DFT results

According to HSE06, monoclinic Hg4OF2 (Cc, #9) has a theoretical lowest direct bandgap of 2.36 eV.
At the PBEsol level, trigonal Mo3S2Cl6 (P3m1, #156) shows a theoretical lowest direct bandgap of 0.52 eV.
According to r²SCANh, hexagonal CuLu3SiS7 (P63, #173) has a theoretical lowest direct bandgap of 3.09 eV, a calculated density of 6.02 g/cm³ and a decomposition energy (negative if stable) of 20 meV/atom.
At the HSE06 level, orthorhombic GaYBa2Te5 (Cmc21, #36) shows a theoretical lowest direct bandgap of 1.09 eV. When it is measured, the band gap is 1.08 eV (powder, diffuse reflectance).